How well do first-principles methods describe AlB2-type TiB2 (P6/mmm)?

Density: calculated: revTPSS 4.58 g/cm³; DFT (r2SCAN) 4.52 g/cm³; DFT-PBEsol 4.592 g/cm³; DFT-PBE 4.492 g/cm³; r2SCAN+rVV10 4.54 g/cm³ | experiment: 4.5 g/cm³ (hexagonal, hP3); 4.52 g/cm³ (hexagonal, theoretical density); 4.48 g/cm³ (fiber); 4.4 g/cm³ (hexagonal)
Debye temperature: calculated: SevenNet-l3i5 (machine-learned potential) 1018 K; DFT-PBEsol 1233 K; DFT (LDA) 1246 K; DFT-PBE 1207 K; DFT (r2SCAN) 1229 K; hybrid DFT (HSE06) 1264 K; rev-vdW-DF2 1209 K; SevenNet-0 (machine-learned potential) 899.2 K; PET-OMat-S (machine-learned potential) 1183 K; PET-OMAD-S (machine-learned potential) 1180 K | experiment: 807 K (calorimetric, low temperature, acoustic modes only convention, low-temperature heat capacity); 1024 K; 820 K (calorimetric, low temperature, acoustic modes only convention, low-temperature heat capacity)
Volume: calculated: DFT-PBEsol 8.376 Å³/atom; BEEF-vdW 8.54 Å³/atom; B3LYP 8.57 Å³/atom; vdW-DF2 8.83 Å³/atom; HSEsol 8.266 Å³/atom; PBE0 8.38 Å³/atom; hybrid DFT (HSE06) 8.393 Å³/atom; DFT (LDA) 8.183 Å³/atom; r2SCANh 8.45 Å³/atom; DFT-PBE 8.562 Å³/atom; PET-MAD (a learned potential that was trained on r2SCAN), at its own relaxed structure and not DFT's 8.54 Å³/atom; OFR2 8.512 Å³/atom; optPBE-vdW 8.645 Å³/atom; DFT (r2SCAN) 8.511 Å³/atom | experiment: 8.55 Å³/atom (diffraction); 8.59 Å³/atom (diffraction)